{"formula": "Hf3Mg2", "sg": "R-3m", "xc": "DFT-r2SCAN", "lowest optical phonon at the zone centre (negative if imaginary) [cm⁻¹]": 86.57}
{"formula": "SrBeSbH", "sg": "P3m1", "xc": "r²SCAN-L", "volume [Å³ per atom]": 19.1}
{"formula": "Y2RhAuAl4", "sg": "Amm2", "xc": "DFT-PBEsol", "elastic Debye temperature [K]": 361.4}
{"formula": "MgAl2O4 spinel", "sg": "Fd-3m", "xc": "DFT-PBEsol", "remark": "without LO-TO splitting", "highest zone-center phonon [cm⁻¹]": 746, "measured": "highest zone-centre phonon 768 cm⁻¹ (cubic spinel, single crystal, confocal Raman)"}
{"formula": "MnRuRhGe", "sg": "F-43m", "xc": "HSE12", "magnetic moment [μB per atom]": 1.08}
{"formula": "Ba2Cu3AgO4", "sg": "C2/m", "case": "-2% uniaxial strain along [010]", "xc": "PET-OMAD-S (machine-learned potential)", "volume [Å³ per atom]": 16.5}
{"formula": "BaZnOTe", "sg": "P63mc", "xc": "DFT-r2SCAN", "electron effective mass [electron masses]": 0.21}
{"formula": "Zr2CAs", "sg": "P63/mmc", "case": "on the lattice of Ti2CAs", "xc": "rev-vdW-DF2", "density of states within about 0.2 eV of the Fermi level [states/eV per atom]": 0.494}
{"formula": "cubic Laves phase LaCo2", "xc": "DFT-r2SCAN", "volume [Å³ per atom]": 16.4}
{"formula": "ZrNiCuSi2", "sg": "I-4m2", "case": "+1.2% uniaxial strain along [100]", "xc": "HISS", "density of states within about 0.2 eV of the Fermi level [states/eV per atom]": 0.183, "energy relative to the unstrained cell [meV/atom]": 1.267, "uniaxial stress, positive in tension [GPa]": 2.588}
{"formula": "CaZrO3", "sg": "R-3c", "case": "on the lattice of SrZrO3", "xc": "HSE06+BSE", "refractive index at 589 nm with excitons": 2.179, "measured": "unstrained CaZrO3 (orthorhombic perovskite, Pnma): refractive index 2.06 (at 589 nm, greatest principal value)"}
{"formula": "Hf2PtSSe5", "sg": "P3m1", "xc": "EV93", "calculated band gap [eV]": 0.52}
{"formula": "CaMgS2", "sg": "P4/mmm", "xc": "DFT-PBEsol", "lowest optical phonon at the zone centre (negative if imaginary) [cm⁻¹]": 113.9, "mean electronic relative permittivity": 5.566, "long-wavelength refractive index (mean over directions)": 2.359, "birefringence (extraordinary less ordinary index)": -0.007}
{"formula": "Fe2Ga2S5", "sg": "P-3m1", "case": "+2.4% uniaxial strain along [11-20], other dimensions held", "xc": "optB86b-vdW", "remark": "not the ground state", "density of states within about 0.2 eV of the Fermi level [states/eV per atom]": 0.913, "spin polarisation near the Fermi level [%]": -67.03, "largest spin moment on one atom [μB]": 3.257}
{"formula": "MgZnIn", "sg": "F-43m", "xc": "DFT-HSE06", "calculated band gap [eV]": 0.00}
{"formula": "chalcostibite CuSbS2", "case": "+2.4% uniaxial strain along [100]", "xc": "PET-OMat-S (machine-learned potential)", "volume [Å³ per atom]": 21.5, "measured": "unstrained CuSbS2 (Pnma): volume 20.70 Å³/atom (diffraction)"}
{"formula": "ordered AgI0.5Cl0.5", "sg": "P4/mmm", "xc": "PET-OMat-S (machine-learned potential)", "volume [Å³ per atom]": 25.8}
{"formula": "Li2CaMgBr4Cl2", "sg": "P1", "case": "+2% uniaxial strain along [010], other dimensions held", "xc": "DFT-r2SCAN", "mean distance to the nearest neighbour [Å]": 2.570, "shortest distance from Ca to its first shell of neighbours [Å]": 2.714, "longest distance from Ca to its first shell of neighbours [Å]": 2.940}
{"formula": "Cs2SiH6", "sg": "Fm-3m", "xc": "DFT (LDA)", "bulk modulus [GPa]": 23}
{"formula": "Ti6Al3CN2", "sg": "Cm", "xc": "MACE-MPA-0 (machine-learned potential)", "formation energy [eV per atom]": -1.04}
{"formula": "RhPtAl2", "sg": "Cmmm", "xc": "SevenNet-0 (machine-learned potential)", "remark": "doubtful: it relaxed to a cell whose proportions differ from the given one's by over 8%", "bulk modulus [GPa]": 192}
{"formula": "ordered AlP0.5Sb0.5", "sg": "C2/m", "xc": "PET-OMat-S (machine-learned potential)", "volume [Å³ per atom]": 19.8}
{"formula": "CsRbMg2Sb2", "sg": "P4mm", "xc": "DFT-PBEsol", "electron effective mass [electron masses]": 0.28}
{"formula": "CdSnS", "sg": "P21/m", "xc": "DFT-PBEsol", "lattice constant a [Å]": 6.226, "lattice constant b [Å]": 4.005, "lattice constant c [Å]": 6.461, "density [g/cm³]": 5.956, "mean distance to the nearest neighbour [Å]": 2.643, "mean distance from Cd to its 6 nearest neighbours [Å]": 3.001}